Simulation summary

As₂InK₂Li (Cmce) | r²SCAN | V/N: 27 Å3/atom; vs experiment: volume = 26.55 Å³/atom (diffraction)
AuSb (Fm3̄m) | r2SCAN+rVV10 | V/N: 23 Å3/atom
CdLi₂O₄Ti (I4̄2m) | r2SCANh, of the electrons alone, at long wavelengths | birefringence: 0.111 | refractive index: 1.868
AlZr₃ (Pm3̄m) | isotropic Eliashberg theory in r2SCAN | T_c obtained from the isotropic Eliashberg equations with the r²SCAN functional: 0.7 K; vs experiment: superconducting temperature = 0.73 K
Cu₂FO₄P (C2/c) | r2SCAN+U | shear modulus G: 57 GPa | Young's modulus (Y): 151 GPa
AgGaSe₄Zn₂ (Cm) | r2SCAN+rVV10 | formation energy: -0.6 eV/atom
γ-As₂Rh₂Sr | r²SCAN | net magnetic moment μ: 0.0 μ_B/atom
Er2CS (R-3m) | r2SCAN+rVV10 | formation energy: -1.6 eV/atom
strontium gallium tantalate (Sr₂GaTaO₆) (P4/mcc) | HSE | calculated energy band gap: 4.8 eV
CeO₅V₂ (Cmcm) | r²SCAN | B_0: 155 GPa
S₆Ta₃V (P6₃22) | r2SCAN+rVV10 | V/N: 17 Å3/atom
LaMn6Ge6 (Cmmm) | r²SCAN | calculated energy band gap: 0.0 eV
P₂Sn₂Sr (R3̄m), temperature: 300, mass of: P, mass: 75.0 | Boltzmann equation in r2SCAN, with P's mass set to 75 (remark: without scattering by electrons) | average lattice thermal conductivity at 300 K (BTE, r2SCAN) with the atomic mass of one element changed: 4.38 W/mK | largest principal value of the r2SCAN BTE lattice thermal conductivity tensor at 300 K with the mass of one element artificially altered: 5.23 W/mK | lattice thermal conductivity along the least conductive direction at 300 K (BTE, r2SCAN, one element's atomic mass modified): 2.68 W/mK | ratio of maximum to minimum directional lattice thermal conductivity at 300 K from the Boltzmann transport equation with r2SCAN and an altered atomic mass for one element: 1.95 | r2SCAN BTE isotope-pure κ_ph at T = 300 K, averaged over directions, with one element assigned a different mass: 4.45 W/mK | a-axis lattice thermal conductivity κ_lat at 300 K with mass substitution on one element (r2SCAN, phonon BTE): 5.23 W/mK
CuMg14CdO16 (Pmmm) | r2SCAN+U | largest atomic magnetic moment: 0.66 μ_B | saturation magnetization: 0.00 T | energy change from FM to the most stable non-FM ordering: -32 meV per magnetic atom
Be₂Te₃Zn (Cc), (101) surface plane | r2SCAN+rVV10 | E_surf: 0.5 J/m2
Ca₂Ga₇Zn (P4̄m2) | r2SCAN, with independent particles | Im(ñ) of the film at 193 nm: 2.21 | film RI at 193 nm: 0.68